We ran DFT (PBE) on CoPt$_{2}$Ni (space group Cmmm) and found that its lattice constant a is 5.419 Å, its lattice constant b is 7.335 Å, its lattice constant c is 2.708 Å, its density is 15.67 g/cm³ and its mean distance to the nearest neighbour is 2.652 Å. When a two-dimensional structure of Zr$_{2}$Ti$_{2}$Te$_{3}$Se$_{5}$ is calculated with DFT (PBE), the lattice constant a is 7.428 Å, the lattice constant b is 12.98 Å, the mean distance to the nearest neighbour is 2.635 Å and the height between the outermost atoms is 3.783 Å. We ran r2SCAN meta-GGA on NiCu$_{7}$In$_{4}$ (space group P$\bar{3}$m1) and found that its lattice constant a is 4.315 Å, its lattice constant c is 10.85 Å, its density is 9.136 g/cm³ and its mean distance to the nearest neighbour is 2.627 Å. We ran rev-vdW-DF2 on Cd4SSeTe2 (space group Pm) and found that its lattice constant a is 4.209 Å, its lattice constant b is 4.185 Å, its lattice constant c is 11.56 Å, its density is 6.653 g/cm³, its mean distance to the nearest neighbour is 2.762 Å and its β of the conventional cell is 90.02 °. We ran DFT (PBE) on CaTi$_{2}$O$_{5}$ (space group Pmmn) (at 15 GPa) and found that its lattice constant a is 3.733 Å, its lattice constant b is 11.47 Å, its lattice constant c is 4.043 Å, its density is 4.140 g/cm³, its mean distance to the nearest neighbour is 1.890 Å and its shortest distance from Ti to its first shell of neighbours is 1.734 Å. We ran DFT (PBEsol) on ordered Zr$_{0.5}$Ti$_{0.5}$O$_{2}$ (space group Cmmm) (-0.8% biaxial strain in the (100) plane) and found that its lattice constant a is 6.667 Å, its lattice constant b is 6.653 Å, its lattice constant c is 3.083 Å, its density is 4.933 g/cm³, its mean distance to the nearest neighbour is 1.982 Å and its shortest distance from Ti to its first shell of neighbours is 1.956 Å. Experimentally, unstrained Zr0.5Ti0.5O2 (orthorhombic, Pbcn) has a density of 5.06 g/cm³. We ran r2SCAN meta-GGA on wurtzite InP (+2% uniaxial strain along [0001]) and found that its lattice constant a is 4.152 Å, its lattice constant c is 6.982 Å, its density is 4.645 g/cm³, its mean distance to the nearest neighbour is 2.561 Å, its shortest distance from In to its first shell of neighbours is 2.561 Å and its longest distance from In to its first shell of neighbours is 2.590 Å. When InP (P63mc) is measured, a = 4.142, c = 6.801 Å (nanostructure, X-ray diffraction). When unstrained InP (F-43m) is measured, the density is 4.787 g/cm³ (300 K). We ran DFT (PBEsol) on HfTiGe$_{2}$Si$_{2}$ (space group F222) (-2% uniaxial strain along [100]) and found that its lattice constant a is 4.884 Å, its lattice constant b is 8.535 Å, its lattice constant c is 8.876 Å, its density is 7.681 g/cm³, its mean distance to the nearest neighbour is 2.620 Å and its shortest distance from Ge to its first shell of neighbours is 2.609 Å.